TM gives HfSnO4 in Cmmm (at 3 GPa) a mean atomic volume of 12.2 A^3/atom.
WC gives SrAg2PbS4 in I-42m a mean atomic volume of 23.1 A^3/atom.
r²SCAN gives WMo2Re in P4/mmm a mean atomic volume of 15.5 A^3/atom.
r²SCAN gives ordered Ba0.75Ca0.25 in Fm-3m a mean atomic volume of 59.0 A^3/atom.
PBEsol predicts that Cu3Au-type Pt3Sn (+1% isotropic strain within the (111) plane) has a mean atomic volume of 16.2 A^3/atom. Measurements on unstrained Pt3Sn (Pm-3m) find a volume of 16.00 Å³/atom (diffraction).
HSE06 gives TaIr7 in Fm-3m a mean atomic volume of 14.3 A^3/atom.
PET-OMAD-S (machine-learned potential) predicts that scandium(III) telluride in C2/c (P = 4 GPa) has a mean atomic volume of 26.3 A^3/atom. As measured, Sc2Te3 (Fddd) at ambient pressure has a volume of 29.41 Å³/atom (298 K, diffraction).
PBEsol predicts that Hf6PtAl2 in P-62m (P = 2 GPa) has a mean atomic volume of 19.4 A^3/atom.
Stillinger-Weber (force field) gives ordered Cd0.75Hg0.25Se in R3m a mean atomic volume of 27.8 A^3/atom.
PBEsol predicts that Ba2LaRuO6 in P-1 (remark: not the ground state) has a mean atomic volume of 15.3 A^3/atom. In the lab, Ba2LaRuO6 (P-1) shows a volume of 15.59 Å³/atom (diffraction).
PBEsol predicts that ScCo2Sn in Fm-3m (at 15 GPa) has a mean atomic volume of 13.2 A^3/atom. In experiments on ScCo2Sn (Fm-3m) at ambient pressure, the volume is 14.81 Å³/atom (diffraction).
PBEsol predicts that SnB2TiO6 in R-3 (-0.8% isotropic strain within the (11-20) plane) has a mean atomic volume of 10.9 A^3/atom.
SG4 predicts that In5GaP4Sb2 in C222 ([010] axis strained uniaxially by +0.5%) has a mean atomic volume of 27.1 A^3/atom.
r²SCAN predicts that ordered Sc0.5Ga0.5N in P2/m (-1.2% isotropic strain within the (100) plane) has a mean atomic volume of 10.3 A^3/atom.
HSE06 gives Hf3MoSi2 in Cmmm a mean atomic volume of 17.5 A^3/atom.
PET-MAD-S 1.6 (machine-learned potential) gives K3RbMg4Bi4 in I4mm a mean atomic volume of 34.1 A^3/atom.